First-principles data

(11-20)-oriented NiMg2O3 surface (P-3m1, no. 164), slab thickness = 8.9 Å | HISS | largest local magnetic moment (spin contribution) 1.757 Bohr magnetons
CeRbS2 (R-3m, no. 166) | PBEsol | largest local magnetic moment (spin contribution) 0.912 Bohr magnetons
ordered K0.5Na0.5RuO3 (C2/c, no. 15), Cs substituting for K, on 1 of 4 sublattice sites | r²SCAN (remark: not the ground state) | largest local magnetic moment (spin contribution) 0.485 Bohr magnetons
(100)-oriented BiCuTlCl6 surface (C2, no. 5), slab thickness = 10.4 Å | r2SCAN+rVV10 | largest local magnetic moment (spin contribution) 0.584 Bohr magnetons
Sc2MnS4 (I41/amd) | r²SCAN (remark: not the ground state) | largest local magnetic moment (spin contribution) 4.366 Bohr magnetons; vs observed: Sc2MnS4 (cubic spinel, Fd-3m): ordered moment = 5.27 μB (single crystal, for Mn, 1.38 K, single-crystal neutron diffraction refinement)
KTaO3 (C2/m), neutral O vacancy (site 2 of 3), 30-atom cell | PBEsol (remark: doubtful: differences from other cells or methods may come from unequal k-meshes, smearings or other settings) | largest local magnetic moment (spin contribution) 0.375 Bohr magnetons
Na2SVO4F3 (P-1, no. 2) | PBEsol | largest local magnetic moment (spin contribution) 1.609 Bohr magnetons
CaMnF6 (C2/m), (010) surface, 8.6 Å film | r2SCAN+rVV10 | largest local magnetic moment (spin contribution) 2.533 Bohr magnetons
PbAgCsF6 (P312, no. 149), neutral Li interstitial defect, 27 atoms per supercell | PBEsol | largest local magnetic moment (spin contribution) 0.165 Bohr magnetons
Cs2MnCl6 (Fm-3m) | HSE06 | largest local magnetic moment (spin contribution) 3.243 Bohr magnetons
ordered RbCuMnTe0.5S1.5 (C2, no. 5) | HLE17 (remark: not the ground state) | largest local magnetic moment (spin contribution) 4.426 Bohr magnetons